SnGeSSe [P3m1] / LDA / elastic stiffness coefficient c44 18.38 GPa / VRH Poisson's ratio 0.282 / longitudinal sound velocity vl (polycrystalline) 3.186 km/s / polycrystalline shear wave velocity 1.754 km/s / ΘD (elastic) 203.3 K
tetragonal cadmium silicide (Cd₇Si) [P4/mmm, #123] / r²SCAN / average volume per atom 21 Å3/atom
Ru3Cu3Al2 [R-3m], on the lattice of Ag3Cu3Al2 / PBE / calculated bandgap energy 0.0 eV
trigonal ordered Mg₀.₅Zn₀.₅O [P3m1, #156], under 8 GPa / HSE06@PBE / calculated lowest direct bandgap 3.789 eV [experiment: Mg0.5Zn0.5O (alloy, P63mc): band gap 4.5 eV (film)]
rhombohedral ordered ScGa₀.₅Al₀.₅O₃ [R3, #146], lattice fixed to that of In₂GaAlO₆ / HSE03 / calculated bandgap energy 5.3 eV
CoF2 [P42/mnm], -0.8% biaxial strain in the (001) plane / r²SCAN+rVV10 / average volume per atom 11 Å3/atom [experiment: unstrained CoF2 (P42/mnm): volume 11.69 Å³/atom (diffraction)]
rhombohedral magnesium scandium gallium oxide (Mg₃ScGaO₆) [R3m, #160], +2.25% [11̄00]/[0001] shear strain / r²SCAN / electron effective mass 0.51 mₑ
vacancy-ordered double perovskite Cs₂SnCl₆ / SevenNet-0 (machine-learned potential) / average volume per atom 35 Å3/atom [experiment: volume 30.77 Å³/atom (diffraction)]
tetragonal Sc-V-Pt-Cu compound Sc₂V₂PtCu [P4/mmm, #123] / BLYP / density of states within about 0.2 eV of the Fermi energy 0.947 states/eV per atom
trigonal EuGeP₂ [P3m1, #156] / PBEsol / ΔHf -0.2 eV/atom
monoclinic lanthanum lutetium oxide (La₃LuO₆) [Pm, #6], +3.6% [001]/[010] shear strain / PBE (remark: doubtful) / electron effective mass 2.67 mₑ
cubic ordered Sn₀.₅Ge₀.₅ [F4̄3m, #216] / RPBE+SOC / calculated bandgap energy 0.0 eV